First-principles data

Q: What does PBE give for C14 Laves phase TaFe2?
A: The unit-cell parameter a is 4.778 angstrom and the length of lattice vector c is 7.877 angstrom.
In the lab, it shows a = 4.827, c = 7.838 Å (C14, 298 K).

Task: estimate the revPBE+D3 result for B2 ScRu (Pm-3m).
Answer: unit-cell parameter a 3.152 angstrom
Measurements on it find a = 3.203 Å (experimental lattice constant quoted from earlier work).

Q: What does revTPSS give for hexagonal Fe2P?
A: The unit-cell parameter a is 5.736 angstrom and the length of lattice vector c is 3.381 angstrom.
When it is measured, a = 5.868, c = 3.457 Å (powder X-ray diffraction).

Q: What does r2SCAN give for L12 Fe3Pt (Pm-3m)?
A: The unit-cell parameter a is 3.745 angstrom.
Measurements on it find a = 3.73 Å (L1_2 cubic).

Task: estimate the r²SCAN0 result for CeCu2Si2 (I4/mmm).
Answer: unit-cell parameter a 4.101 angstrom and length of lattice vector c 9.891 angstrom
Experiment gives it a = 4.094, c = 9.93 Å (ThCr2Si2 type, 298 K).

Task: estimate the vdW-DF2 result for vysotskite (PdS) (P42/m).
Answer: unit-cell parameter a 6.740 angstrom and length of lattice vector c 6.881 angstrom
In the lab, PdS (P42/m) shows a = 6.429, c = 6.608 Å (PdS type, tP16).

Task: estimate the HSE06+D3 result for demicheleite-(Br) (BiSBr).
Answer: unit-cell parameter a 8.033 angstrom, lattice parameter b 4.015 angstrom and length of lattice vector c 9.615 angstrom
As measured, BiSBr (Pnma) has a = 8.155, b = 4.064, c = 9.86 Å (powder X-ray diffraction, on the paper's own axes).

Task: estimate the LAK result for TaCl4 (C2/m).
Answer: unit-cell parameter a 11.889 angstrom, lattice parameter b 6.846 angstrom, length of lattice vector c 8.183 angstrom and ∠(a, c) 131.57 deg
In the lab, it shows a = 11.898, b = 6.775, c = 8.145 Å (diffraction cell quoted from ICSD 402406, on the paper's own axes).

Task: estimate the HSEsol result for SrSeO4 (P2_1/c).
Answer: unit-cell parameter a 6.819 angstrom, lattice parameter b 7.291 angstrom, length of lattice vector c 8.570 angstrom and ∠(a, c) 126.88 deg
Experimentally, it has b = 7.34 Å (single crystal, single-crystal X-ray diffraction, on the paper's own axes).

Q: What does optB88-vdW give for Na2CdGe2S6 (Cc)?
A: The unit-cell parameter a is 7.271 angstrom, the lattice parameter b is 12.721 angstrom, the length of lattice vector c is 11.672 angstrom and the ∠(a, c) is 98.34 deg.

Task: estimate the BLYP result for CrCl2 (Pnnm) (remark: it relaxed far from the starting structure).
Answer: unit-cell parameter a 11.281 angstrom, lattice parameter b 11.628 angstrom and length of lattice vector c 3.433 angstrom
Experiment gives it a = 5.974, b = 6.624, c = 3.488 Å (diffraction, on the paper's own axes).

Task: estimate the optB88-vdW result for C15 HfZn2 (Fd-3m).
Answer: unit-cell parameter a 7.318 angstrom
Measurements on it find a = 7.32 Å (diffraction).

Q: What does vdW-DF-cx give for Fe2BP3O12 (P6_3/m)?
A: The unit-cell parameter a is 8.017 angstrom and the length of lattice vector c is 7.451 angstrom.
In the lab, it shows a = 8.035, c = 7.416 Å (293 K, diffraction).

Q: What does PBEsol give for K3Cu3Th2S7 (Cmcm)?
A: The unit-cell parameter a is 4.002 angstrom, the lattice parameter b is 14.054 angstrom and the length of lattice vector c is 24.367 angstrom.

Q: What does BLYP give for olivine LiMnPO4?
A: The unit-cell parameter a is 10.656 angstrom, the lattice parameter b is 6.184 angstrom and the length of lattice vector c is 4.823 angstrom.
In experiments on it, a = 10.419, b = 6.088, c = 4.73 Å (150 K, four-circle X-ray diffraction, on the paper's own axes).

Task: estimate the r²SCAN0 result for Y5Sn3 (P6_3/mcm).
Answer: unit-cell parameter a 8.933 angstrom and length of lattice vector c 6.592 angstrom
In experiments on it, a = 8.902, c = 6.536 Å (diffraction).